First-principles data

HgZnTe2 in R3m / DFT-PBEsol / elastic stiffness constant C44 16.02 GPa / VRH Poisson's ratio 0.327 / speed of sound (longitudinal, polycrystalline) 3.142 km s⁻¹ / transverse acoustic velocity v_T in polycrystalline form 1.593 km s⁻¹ / Debye characteristic temperature from elastic data 168.9 K
Zn2STe in P-4m2 / PET-OMAD-S (machine-learned potential) / elastic stiffness constant C44 35.02 GPa / VRH Poisson's ratio 0.293 / speed of sound (longitudinal, polycrystalline) 4.362 km s⁻¹ / transverse acoustic velocity v_T in polycrystalline form 2.362 km s⁻¹ / Debye characteristic temperature from elastic data 274.4 K
HfNbN2 in P-6m2 / SevenNet-0 (machine-learned potential) / elastic stiffness constant C44 106.4 GPa / VRH Poisson's ratio 0.303 / speed of sound (longitudinal, polycrystalline) 6.531 km s⁻¹ / transverse acoustic velocity v_T in polycrystalline form 3.473 km s⁻¹ / Debye characteristic temperature from elastic data 512.3 K
AgPN2 in I-42d / PET-MAD-S 1.6 (machine-learned potential) / elastic stiffness constant C44 91.87 GPa / VRH Poisson's ratio 0.314 / speed of sound (longitudinal, polycrystalline) 6.798 km s⁻¹ / transverse acoustic velocity v_T in polycrystalline form 3.540 km s⁻¹ / Debye characteristic temperature from elastic data 529.0 K
titanium (Ti) in Fm-3m / DFT-PBEsol / elastic stiffness constant C44 59.22 GPa / VRH Poisson's ratio 0.353 / speed of sound (longitudinal, polycrystalline) 5.865 km s⁻¹ / transverse acoustic velocity v_T in polycrystalline form 2.796 km s⁻¹ / Debye characteristic temperature from elastic data 367.1 K; vs measured: Ti (P63/mmc): Poisson's ratio 0.31 (polycrystal, 298 K), longitudinal speed of sound 6100 m/s (298 K), transverse speed of sound 3.12 km/s (at room temperature); Ti (phase not stated): Debye temperature 420 K (calorimetric, from low-temperature heat capacity)
NbIr2Al in P4/mmm / PET-OMAD-S (machine-learned potential) / elastic stiffness constant C44 137.7 GPa / VRH Poisson's ratio 0.291 / speed of sound (longitudinal, polycrystalline) 5.232 km s⁻¹ / transverse acoustic velocity v_T in polycrystalline form 2.840 km s⁻¹ / Debye characteristic temperature from elastic data 387.0 K
WMoSi4 in P4/mmm / PET-OMAD-S (machine-learned potential) / elastic stiffness constant C44 163.7 GPa / VRH Poisson's ratio 0.188 / speed of sound (longitudinal, polycrystalline) 7.231 km s⁻¹ / transverse acoustic velocity v_T in polycrystalline form 4.482 km s⁻¹ / Debye characteristic temperature from elastic data 620.6 K
potarite (PdHg) in P4/mmm / SevenNet-0 (machine-learned potential) / elastic stiffness constant C44 31.80 GPa / VRH Poisson's ratio 0.418 / speed of sound (longitudinal, polycrystalline) 3.119 km s⁻¹ / transverse acoustic velocity v_T in polycrystalline form 1.171 km s⁻¹ / Debye characteristic temperature from elastic data 150.3 K
Pb2Si in Fm-3m / DFT-PBEsol / elastic stiffness constant C44 3.81 GPa / VRH Poisson's ratio 0.435 / speed of sound (longitudinal, polycrystalline) 2.542 km s⁻¹ / transverse acoustic velocity v_T in polycrystalline form 0.859 km s⁻¹ / Debye characteristic temperature from elastic data 95.31 K
ZnAl2Se4 in I-4 / PET-OMAD-S (machine-learned potential) / elastic stiffness constant C44 37.41 GPa / VRH Poisson's ratio 0.234 / speed of sound (longitudinal, polycrystalline) 4.187 km s⁻¹ / transverse acoustic velocity v_T in polycrystalline form 2.469 km s⁻¹ / Debye characteristic temperature from elastic data 284.2 K
BePd2 in I4/mmm / PET-OMAD-S (machine-learned potential) / elastic stiffness constant C44 69.34 GPa / VRH Poisson's ratio 0.328 / speed of sound (longitudinal, polycrystalline) 5.245 km s⁻¹ / transverse acoustic velocity v_T in polycrystalline form 2.651 km s⁻¹ / Debye characteristic temperature from elastic data 385.1 K
rock-salt SnSb in Fm-3m / DFT-PBEsol / elastic stiffness constant C44 16.09 GPa / VRH Poisson's ratio 0.292 / speed of sound (longitudinal, polycrystalline) 3.719 km s⁻¹ / transverse acoustic velocity v_T in polycrystalline form 2.014 km s⁻¹ / Debye characteristic temperature from elastic data 220.0 K; vs measured: SnSb (rhombohedral, incommensurately modulated superlattice, R-3m): Debye temperature 208 K (calorimetric, specific heat)
BaMg2P2 in P-3m1 / PET-OMAD-S (machine-learned potential) / elastic stiffness constant C44 44.48 GPa / VRH Poisson's ratio 0.218 / speed of sound (longitudinal, polycrystalline) 5.544 km s⁻¹ / transverse acoustic velocity v_T in polycrystalline form 3.328 km s⁻¹ / Debye characteristic temperature from elastic data 377.1 K
PdIn in Pm-3m / DFT-PBE / elastic stiffness constant C44 44.99 GPa / VRH Poisson's ratio 0.386 / speed of sound (longitudinal, polycrystalline) 3.845 km s⁻¹ / transverse acoustic velocity v_T in polycrystalline form 1.657 km s⁻¹ / Debye characteristic temperature from elastic data 212.5 K
TiRhCoAl in P4mm / MACE-MPA-0 (machine-learned potential) / elastic stiffness constant C44 92.17 GPa / VRH Poisson's ratio 0.322 / speed of sound (longitudinal, polycrystalline) 6.309 km s⁻¹ / transverse acoustic velocity v_T in polycrystalline form 3.234 km s⁻¹ / Debye characteristic temperature from elastic data 454.2 K
tetragonal barium molybdate, at 12 GPa / PET-OMAD-S (machine-learned potential) / elastic stiffness constant C44 29.34 GPa / VRH Poisson's ratio 0.402 / speed of sound (longitudinal, polycrystalline) 4.968 km s⁻¹ / transverse acoustic velocity v_T in polycrystalline form 2.014 km s⁻¹ / Debye characteristic temperature from elastic data 280.2 K; vs measured: BaMoO4 (I41/a) at ambient pressure: Debye temperature 295 K (calorimetric, relaxation calorimetry at very low temperatures)
TiIr3 in I4/mmm / PET-OMAD-S (machine-learned potential) / elastic stiffness constant C44 216.2 GPa / VRH Poisson's ratio 0.248 / speed of sound (longitudinal, polycrystalline) 5.420 km s⁻¹ / transverse acoustic velocity v_T in polycrystalline form 3.135 km s⁻¹ / Debye characteristic temperature from elastic data 428.8 K
ilmenite-type magnesium metagermanate / PET-OMAD-S (machine-learned potential) / elastic stiffness constant C44 81.61 GPa / frequency of the highest optical mode at Γ in the computed cell 682.4 cm-1 / VRH Poisson's ratio 0.269 / speed of sound (longitudinal, polycrystalline) 7.817 km s⁻¹ / transverse acoustic velocity v_T in polycrystalline form 4.395 km s⁻¹ / Debye characteristic temperature from elastic data 680.6 K; vs measured: longitudinal speed of sound 7.97 km/s (ilmenite structure, polycrystal), transverse speed of sound 4.21 km/s (ilmenite structure, polycrystal)
In4P3Sb in I-42m / GFN1-xTB (tight binding) / elastic stiffness constant C44 23.01 GPa / VRH Poisson's ratio 0.367 / empirically estimated Vickers hardness 2.773 GPa / speed of sound (longitudinal, polycrystalline) 4.195 km s⁻¹ / transverse acoustic velocity v_T in polycrystalline form 1.922 km s⁻¹ / Debye characteristic temperature from elastic data 212.0 K
aluminum (Al) in Fm-3m, at 10 GPa / DFT-PBEsol / elastic stiffness constant C44 62.51 GPa / VRH Poisson's ratio 0.309 / speed of sound (longitudinal, polycrystalline) 8.043 km s⁻¹ / transverse acoustic velocity v_T in polycrystalline form 4.229 km s⁻¹ / Debye characteristic temperature from elastic data 575.3 K; vs measured: Al (Fm-3m) at ambient pressure: Poisson's ratio 0.34 (bulk), longitudinal speed of sound 6300 m/s (typical value), transverse speed of sound 3080 m/s (mean value), Debye temperature 428 K (referred to 0 K); Al (cubic, Fm-3m) at ambient pressure: C44 28.4 GPa (single crystal)
HfNbSi in P3m1 / PET-MAD-S 1.6 (machine-learned potential) / elastic stiffness constant C44 75.78 GPa / VRH Poisson's ratio 0.340 / speed of sound (longitudinal, polycrystalline) 4.663 km s⁻¹ / transverse acoustic velocity v_T in polycrystalline form 2.295 km s⁻¹ / Debye characteristic temperature from elastic data 287.6 K
TaWTiRu in F-43m / DFT-r2SCAN / elastic stiffness constant C44 65.92 GPa / free-carrier plasma energy averaged over all directions 5.303 eV / direction-averaged ρλ 11.74 10⁻¹⁶ Ω m² / VRH Poisson's ratio 0.355 / speed of sound (longitudinal, polycrystalline) 5.034 km s⁻¹ / transverse acoustic velocity v_T in polycrystalline form 2.387 km s⁻¹
layered lithium cobaltate in R-3m / DFT-PBEsol / elastic stiffness constant C44 62.75 GPa / VRH Poisson's ratio 0.259 / speed of sound (longitudinal, polycrystalline) 7.413 km s⁻¹ / transverse acoustic velocity v_T in polycrystalline form 4.226 km s⁻¹ / Debye characteristic temperature from elastic data 702.3 K; vs measured: Poisson's ratio 0.24 (pulse-echo ultrasound), longitudinal speed of sound 6.96 km/s (roughly, at 95% of full density, by pulse-echo ultrasound, on a textured polycrystal), transverse speed of sound 4.088 km/s (polycrystal, 95% dense, ultrasonic pulse-echo)
NbMoSiC in P-6m2 / SevenNet-0 (machine-learned potential) / elastic stiffness constant C44 89.05 GPa / VRH Poisson's ratio 0.389 / speed of sound (longitudinal, polycrystalline) 6.628 km s⁻¹ / transverse acoustic velocity v_T in polycrystalline form 2.830 km s⁻¹ / Debye characteristic temperature from elastic data 399.4 K